First-principles data

According to PET-OMAD-S (machine-learned potential), monoclinic BeMgPN3 [Cm, no. 8] has a G_Hill of 92.87 GPa, a polycrystalline Young's modulus (Hill) of 235.8 GPa, a highest Γ-point phonon frequency of the simulation cell of 1071 cm-1, an energy of mixing ΔE_mix (reference states: Mg2PN3 and Be2PN3, both in space group Cmc21) of 116.9 meV per atom, a Voigt-Reuss-Hill Poisson ratio ν_VRH of 0.270 and a speed of sound (longitudinal, polycrystalline) of 9.746 km/s.
At the TPSS level, monoclinic CsHS3 [P21, no. 4] shows a heat of formation of -0.48 eV atom⁻¹.
Measurements on unstrained MgTe (P63mc) find a volume of 33.00 Å³/atom (diffraction). According to r2SCAN, NiAs-type MgTe (+0.5% biaxial strain in the (0001) plane) has a volume of 26.5 Å³ per atom.
At the r2SCAN level, Ta2Co [I4/mcm] (-2% biaxial strain in the (001) plane) shows a lowest zone-center optical phonon frequency (negative if imaginary) of 106.8 cm-1.
According to PBEsol, K2SrSnTe4 [I-42m] has a calculated lowest direct band-gap energy E_dir of 0.825 eV.
According to HSE12s, rhombohedral Mo2TaN3 [R32, no. 155] has a calculated energy gap of 0.00 eV.
Experimentally, Ag2HgSnS4 (wurtzite-stannite, Pmn21) has a band gap of 1.32 eV. According to PBE0-1/3, Ag2HgSnS4 [I-42m] has a calculated energy gap of 2.31 eV.
According to PET-OMat-S (machine-learned potential), tetragonal ordered Ta1.5Nb0.5W [P4/mmm, no. 123] has a G_Hill of 47.82 GPa, a polycrystalline Young's modulus (Hill) of 133.4 GPa, an elastic stiffness c11 of 294.0 GPa, an elastic stiffness c12 of 176.7 GPa, an elastic stiffness c13 of 168.0 GPa and an elastic stiffness c33 of 286.5 GPa.
At the r2SCAN level, Ti4Ta4CrMo [P-1] (-3.6% biaxial strain in the (001) plane) shows a mean density of states in a window of roughly ±0.2 eV centred on E_F of 1.207 states/eV per atom, a strain energy of 38.28 meV per atom and an average in-plane stress (σ_xx + σ_yy)/2 (tensile > 0) of -10.22 GPa.
At the PBEsol level, tetragonal TiHf3CN3 [P4/mmm, no. 123] shows an intrinsic resistivity at 300 K of 15.6 uOhm cm.
According to LDA, tetragonal AuNiTe [P4/nmm, no. 129] has a mean density of states in a window of roughly ±0.2 eV centred on E_F of 0.461 states/eV per atom.
At the PBEsol level, HfZr2Ti3Nb3Pd3 [Cmm2] shows a volume of 17.3 Å³ per atom.
At the HISS level, orthorhombic CuNiRuTa [Pmmm, no. 47] (-2.4% biaxial strain in the (001) plane) (remark: without LO-TO splitting) shows a highest Γ-point phonon frequency of 272 cm-1.
At the r2SCAN level, orthorhombic GaAlAsBi [Pmc21, no. 26] shows a volume of 27.2 Å³ per atom.
In the lab, unstrained Ag3RbTe2 (C2/m) shows a volume of 28.47 Å³/atom (diffraction). At the PBEsol level, trigonal Ag3RbTe2 [P-3m1, no. 164] (+1.6% biaxial strain in the (0001) plane) shows a volume of 34.5 Å³ per atom.
At the LDA level, 3R-TaS2 [R3m] (+2% biaxial strain in the (0001) plane) shows a calculated energy gap of 0.00 eV.
According to Stillinger-Weber (force field), rhombohedral ZnHgSTe [R3m, no. 160] has a G_Hill of 23.38 GPa, a polycrystalline Young's modulus (Hill) of 63.03 GPa, an elastic stiffness c11 of 106.2 GPa, an elastic stiffness c12 of 56.64 GPa, an elastic stiffness c13 of 48.84 GPa and an elastic stiffness c33 of 102.2 GPa.
At the PBEsol level, orthorhombic ordered AlP0.6Sb0.4 [Imm2, no. 44] (remark: doubtful: the gap is so narrow that the bands may be inverted) shows a hole effective mass m_h* harmonically averaged over directions of 0.306 m_0.
At the r2SCAN level, Ca2LaTaO6 [R-3] (+1.6% biaxial strain in the (0001) plane, other dimensions held) shows a strain energy of 8.001 meV per atom and an average in-plane stress (σ_xx + σ_yy)/2 (tensile > 0) of 5.306 GPa.
According to vdW-DF-C09, trigonal Zn2SrP2 [P-3m1, no. 164] (at 3 GPa) has an electron effective mass of 0.32 m_0.
At the PET-OMat-S (machine-learned potential) level, trigonal CaBa2Te3 [P-3m1, no. 164] shows a lowest zone-center optical phonon frequency (negative if imaginary) of 53.59 cm-1, an average lattice thermal conductivity at 300 K of 2.616 W/mK, a κ_lat ⊥ c at 300 K of 2.522 W/mK, a c-axis phonon thermal conductivity κ_ph at T = 300 K of 2.804 W/mK and a κ_l,avg (300 K, no isotope scattering) of 2.655 W/mK.
According to r2SCAN, orthorhombic Al3GaP3N [Pmm2, no. 25] has an electron effective mass of 0.23 m_0.
According to HSE06, orthorhombic IrLaSr [Cmcm, no. 63] has a heat of formation of -0.45 eV atom⁻¹.
At the PBEsol level, SnGe3Si6 [Imm2] (-3% biaxial strain in the (100) plane) shows a lowest zone-center optical phonon frequency (negative if imaginary) of 48.37 cm-1.